{"formula": "hexagonal Ti6ZnTe2", "sg": "P-62m", "xc": "r2SCAN meta-GGA", "a-axis lattice constant [angstrom]": 7.076, "lattice constant c [angstrom]": 3.721, "calculated density [g/cc]": 6.255, "average nearest-neighbor distance [angstrom]": 2.670, "shortest interatomic distance [angstrom]": 2.509}
{"formula": "tetragonal RbAuC2", "sg": "P4/mmm", "case": "Na replacing Rb (Na_{Rb}), sublattice concentration 1/8", "xc": "r2SCAN meta-GGA", "a-axis lattice constant [angstrom]": 4.415, "lattice constant c [angstrom]": 5.187, "⟨d_NN⟩ (dopant site, 8-fold coordination) [angstrom]": 2.956, "relative change in volume per atom [%]": -3.511}
{"formula": "monoclinic LaNiAl", "sg": "P21/c", "case": "Si replacing Al (Si_{Al}), sublattice concentration 1/8", "xc": "r2SCAN meta-GGA", "a-axis lattice constant [angstrom]": 5.985, "unit-cell edge length b [angstrom]": 6.429, "lattice constant c [angstrom]": 8.016, "⟨d_NN⟩ (dopant site, 3-fold coordination) [angstrom]": 2.292, "relative change in volume per atom [%]": -0.898}
{"formula": "tetragonal Fe8Al", "sg": "I4/mmm", "xc": "r2SCAN meta-GGA", "a-axis lattice constant [angstrom]": 8.541, "lattice constant c [angstrom]": 2.931}
{"formula": "CoNi4Cu3", "sg": "P2/m", "xc": "DFT (PBEsol)", "a-axis lattice constant [angstrom]": 4.297, "unit-cell edge length b [angstrom]": 2.460, "lattice constant c [angstrom]": 8.110}
{"formula": "CrPt3", "sg": "I4/mmm", "xc": "r2SCAN meta-GGA", "a-axis lattice constant [angstrom]": 3.881, "lattice constant c [angstrom]": 7.872}
{"formula": "monoclinic GeSi13C2", "sg": "Cm", "case": "In replacing Si (In_{Si}) (site 1 of 10), sublattice concentration 1/26", "xc": "r2SCAN meta-GGA", "a-axis lattice constant [angstrom]": 12.98, "unit-cell edge length b [angstrom]": 7.267, "lattice constant c [angstrom]": 6.427, "mean dopant–nearest-neighbour distance [angstrom]": 2.229, "relative change in volume per atom [%]": 1.716}
{"formula": "AcOCl", "sg": "P4/nmm", "xc": "r2SCAN meta-GGA", "a-axis lattice constant [angstrom]": 4.257, "lattice constant c [angstrom]": 7.132, "experimental value": "a = 4.25, c = 7.08 Å"}